DFT results

Within DFT (PBE), cubic BaZrO3 in Pm-3m (at 4.5 GPa) (remark: without LO-TO splitting) is found to have a top zone-centre optical mode of 511 cm-1. In experiments on BaZrO3 (cubic perovskite, Pm-3m) at ambient pressure, the highest zone-centre phonon is 516 cm⁻¹ (single crystal, infrared reflectivity with Kramers-Kronig analysis).